| Crystal | Space group | System | Method | Remark | Result | lab value |
|---|---|---|---|---|---|---|
| tetragonal TlIn₂P₃ | I-4m2 | - | PBE | doubtful | elastic constant C44 36.31 GPa; Poisson's ratio (Hill average) 0.288; longitudinal speed of sound in a polycrystal 4.101 km/s; transverse speed of sound in a polycrystal 2.239 km/s; elastic Debye temperature 247.3 K | - |
| tetragonal Ti₃Pt₃Ge₂Si | I-4m2 | +4.5% biaxial strain parallel to (001) | PBE | - | strain normal to the (001) plane -4.910 % | - |
| rhombohedral ZrWTi₂C₄ | R-3m | -1.5% biaxial strain parallel to (0001) | revPBE | - | density of states within about 0.2 eV of the Fermi level 0.256 states/eV per atom | - |
| hexagonal indium nitride | - | - | AM05 | without LO-TO splitting | top optical phonon 559 cm⁻¹ | InN (F-43m): highest zone-centre phonon = 457 cm⁻¹ (film, Raman scattering) |